optB88-vdW gives MnPtAl4 [I422] (on the lattice of MnCuAl4) (remark: doubtful) a spin polarization ratio near the Fermi energy of 10.86 %. DFT-LDA gives anatase titanium dioxide (ε_biax = +1% in the (001) plane) a minimum optical phonon frequency ω_min at the Γ point (imaginary modes negative) of 141.8 cm-1. SevenNet-0 (machine-learned potential) predicts that CoPd [P3̄m1] (ε_biax = -3% in the (0001) plane, all other strains zero) (remark: not the ground state) has an E_strain of 34.87 meV/atom and a mean biaxial stress (tension positive) of -15.35 GPa. PBE+D3(BJ) predicts that Nb₂S₃Se [P6̄m2] has a formation energy of -1.08 eV atom⁻¹. r2SCAN meta-GGA predicts that Ge₇Se₆Te [C2/m] (remark: doubtful) has a first-shell Se bond distance (max.) of 2.950 Å. DFT (PBEsol) gives Ba2LaCu3O7 [Pmmm] (-1.5% biaxial strain in the (001) plane) a volume of 13.2 Å^3/atom. HSE06@PBE predicts that HfSiC₂ [P3m1] (uniaxially strained by +1% along [0001]) has a theoretical lowest direct band-gap energy E_dir of 1.968 eV. DFT (PBE) predicts that Ga₂In₂P₃Sb [Amm2] (uniaxially strained by -0.8% along [100]) has an E_strain of 0.463 meV/atom and a uniaxial stress (tension positive) of -0.712 GPa. MACE-MPA-0 (machine-learned potential) gives MgB₂TiO₆ [R3̄] an elastic constant C44 of 61.92 GPa. DFT (PBEsol) predicts that Co₇Sc₄Ge₆ [Im3̄m] (uniaxially strained by +1.6% along [111]) has a DOS near E_F (about ±0.4 eV) of 0.595 states/eV per atom. rigid-ion Morse (force field) predicts that Co₂MgO₃ [Imm2] (remark: not the ground state) has a bulk modulus B of 119 GPa. DFT (PBE) predicts that CuScCr2Se6 [R3] (on the lattice of CuAlCr2Se6) has a DOS near E_F (about ±0.2 eV) of 0.417 states/eV per atom, a spin polarization ratio near the Fermi energy of 46.16 % and a highest spin magnetic moment among all atomic sites of 2.596 μ_B. PET-OMAD-S (machine-learned potential) predicts that orthorhombic SnAg₃ (ε_biax = -0.8% in the (001) plane) has a volume of 18.0 Å^3/atom. Experimentally, unstrained SnAg3 (Pmmn) has a volume of 18.49 Å³/atom (diffraction). SevenNet-l3i5 (machine-learned potential) gives Li2HfMoO6 [R-3] a volume of 11.1 Å^3/atom. WC predicts that LaSc₃B [Pm3̄m] has a DOS near E_F (about ±0.2 eV) of 1.435 states/eV per atom, a modulus of rigidity (Hill average) of 33.16 GPa, a Young's modulus E in the Hill approximation of 85.29 GPa, an elastic constant C11 of 132.4 GPa, an elastic constant C12 of 33.44 GPa and an elastic constant C44 of 25.24 GPa. PET-OMAD-S (machine-learned potential) predicts that C54 titanium disilicide [Fddd] (uniaxially strained by -2.4% along [100]) has a volume of 13.5 Å^3/atom. When unstrained TiSi2 (Fddd) is measured, the volume is 14.14 Å³/atom (diffraction). r2SCAN+D3(BJ) gives bromine trifluoride [Cmc2₁] (uniaxially strained by +2% along [001]) (remark: doubtful) a volume of 15.1 Å^3/atom. In the lab, unstrained BrF3 (Cmc21) shows a volume of 16.07 Å³/atom (diffraction). LDA (VWN) gives NbBiSe₄ [P6̄m2] a DOS near E_F (about ±0.2 eV) of 0.861 states/eV per atom. PET-MAD-S 1.6 (machine-learned potential) gives Al₄AsPSb₂ [Pm] a modulus of rigidity (Hill average) of 34.94 GPa, a Young's modulus E in the Hill approximation of 87.85 GPa, a polycrystalline Poisson's ratio ν (Hill average) of 0.257, an estimated Vickers hardness (empirical correlation) of 5.276 GPa, a longitudinal acoustic velocity (polycrystalline average) of 5.342 km/s and a polycrystalline transverse sound velocity of 3.054 km/s. SevenNet-l3i5 (machine-learned potential) gives AlInGa2O6 [R3] a volume of 10.4 Å^3/atom. DFT (PBEsol) predicts that SnZrPb₂O₆ [Cm] (ε_biax = +1.2% in the (001) plane) has an average electron effective mass of 0.35 mₑ. SevenNet-0 (machine-learned potential) gives GaNi₂Sb [Pmn2₁] (remark: doubtful: it relaxed to a cell whose proportions differ from the given one's by over 8%) a volume of 15.1 Å^3/atom. r2SCAN+rVV10 gives Bi6Se2Te7 [C2/m] a harmonic average of the effective mass of holes over crystal directions of 0.205 mₑ. PET-MAD-S 1.6 (machine-learned potential) predicts that Ca2FeMoO6 [P21/c] (+3% biaxial strain in the (010) plane) has a volume of 11.2 Å^3/atom. When unstrained Ca2FeMoO6 (P21/c) is measured, the volume is 11.52 Å³/atom (diffraction).